- Zn2CdGa2GeO8 in Cm, -0.5% strain applied along the [010] axis: HSE06@PBE computed smallest direct gap 2.305 eV
- wurtzite aluminum nitride: B3PW91 computed smallest direct gap 6.055 eV [expt.: band gap = 6.0 eV (hexagonal)]
- orthorhombic GeS in Pnma, -2% uniaxial strain along [001]: HSE06@PBE computed smallest direct gap 1.738 eV [expt.: unstrained GeS (Pnma): smallest direct gap = 1.59 eV (single crystal, 295 K, photoreflectance)]
- Ba2ZrTiO6 (barium zirconium titanium oxide) in P4mm, (110) in-plane biaxial strain of -1%: HSEsol computed smallest direct gap 3.990 eV
- InGaS2 (indium gallium sulfide) in P-6m2: PBE+D3 computed smallest direct gap 0.854 eV
- WS2 (tungsten disulphide) in P63/mmc: DFT-LDA computed smallest direct gap 1.809 eV [expt.: smallest direct gap = 1.98 eV (300 K, A exciton transition energy, exciton binding not added)]
- intermetallic HfTiNi2Sn2 in Pmn21, (100) in-plane biaxial strain of +1.5%: HSE03 computed smallest direct gap 0.336 eV
- Sn2S3Se in Pm, under biaxial strain of +3% in the (100) plane, other dimensions fixed: HSE06 hybrid DFT computed smallest direct gap 1.711 eV
- intermetallic TiCoBi in F-43m: rSCAN computed smallest direct gap 1.812 eV
- Bi3SbPO4Cl in Cm, +2.4% biaxial strain in the (001) plane, other dimensions held: PBE+D3 computed smallest direct gap 1.104 eV
- Be2ZnF6 (beryllium zinc fluoride) in C222, (001) in-plane biaxial strain of +2.4%: r2SCAN meta-GGA computed smallest direct gap 6.722 eV
- SnSiO4 in C2, -2% strain applied along the [100] axis: HSE06@PBE computed smallest direct gap 4.663 eV
- LaCl3 in P63/m, on the lattice of LaBr3: HSE06 hybrid DFT computed smallest direct gap 5.411 eV [expt.: LaCl3 (hexagonal, P63/m): band gap = 7.0 eV (single crystal, Ce-doped)]
- KNaH4N2 in Pm: r2SCAN meta-GGA computed smallest direct gap 2.380 eV
- BP (boron phosphide) in P63/mmc, +0.5% strain applied along the [1-100] axis: r2SCAN meta-GGA (remark: doubtful: the gap is so narrow that the bands may be crossed or inverted) computed smallest direct gap 0.222 eV [expt.: BP (F-43m): smallest direct gap = 4.25 eV (film, photo- and electroreflectance)]
- Sn3Si7 (tin silicide) in R3m, (0001) in-plane biaxial strain of -0.8%: r²SCAN+rVV10 computed smallest direct gap 0.458 eV
- Sc2GaAlO6 (scandium gallium aluminum oxide) in Cm: r2SCAN meta-GGA computed smallest direct gap 3.355 eV
- rock-salt rubidium fluoride: HSE06@PBE computed smallest direct gap 7.604 eV [expt.: band gap = 10.3 eV]
- Ge4Si in Imma, (001) in-plane biaxial strain of +1.5%: SCAN computed smallest direct gap 0.236 eV [expt.: Si0.2Ge0.8 (hexagonal (lonsdaleite, 2H) random alloy, P63/mmc): band gap = 0.57 eV (nanostructure, 4 K, photoluminescence)]
- InAlP2 in P-4m2, +1% uniaxial strain along [001]: GW (G₀W₀@PBEsol) computed smallest direct gap 2.424 eV [expt.: Al0.5In0.5P (alloy, F-43m): smallest direct gap = 2.61 eV (film, 6e+17 carriers per cm³, p-type cladding layer in laser structure, photoreflectance)]
- Lu2PCl2Br in P2/m, on the lattice of Sc2PCl2Br: rev-vdW-DF2 computed smallest direct gap 1.345 eV
- Li2SnN2 (lithium tin nitride) in P-3m1: HSE06@PBE computed smallest direct gap 3.365 eV
- InAl3O6 (indium aluminum oxide) in R-3: HSE06@PBE computed smallest direct gap 5.524 eV
- rutile hafnium dioxide, (001) in-plane biaxial strain of -3%: DFT (PBE) computed smallest direct gap 4.097 eV [expt.: unstrained HfO2 (phase not stated): smallest direct gap = 5.9 eV]
- BaSrTi2O6 (BST50) in P4/mmm, external pressure of 6 GPa: HSEsol computed smallest direct gap 3.282 eV [expt.: BaSrTi2O6 (alloy, Pm-3m): smallest direct gap = 3.96 eV (film, optical transmittance)]
- Ba2OTe in R-3m, +0.75% biaxial strain in the (11-20) plane: r2SCAN meta-GGA computed smallest direct gap 1.817 eV [expt.: unstrained Ba2OTe (P4/nmm): optical gap = 3.0 eV (approximate value)]
- HfPtSe4 in P2/m, +2% biaxial strain in the (100) plane: HSE06 hybrid DFT computed smallest direct gap 1.127 eV
- PbCdSSe in R3m, under biaxial strain of +3% in the (11-20) plane, other dimensions fixed: HSE06@PBE computed smallest direct gap 1.420 eV
- nitratine (sodium nitrate): PBE+D3(BJ) computed smallest direct gap 3.281 eV
- Sc2InN3 in P-3m1: r²SCAN+D3(BJ) computed smallest direct gap 2.497 eV
- Cu2BiSbTe4 in P21/m: AM05 (remark: doubtful: the gap is so narrow that the bands may be crossed or inverted) computed smallest direct gap 0.598 eV
- Lu4AlNbO10 (lutetium aluminum niobium oxide) in Cc: AM05 computed smallest direct gap 3.590 eV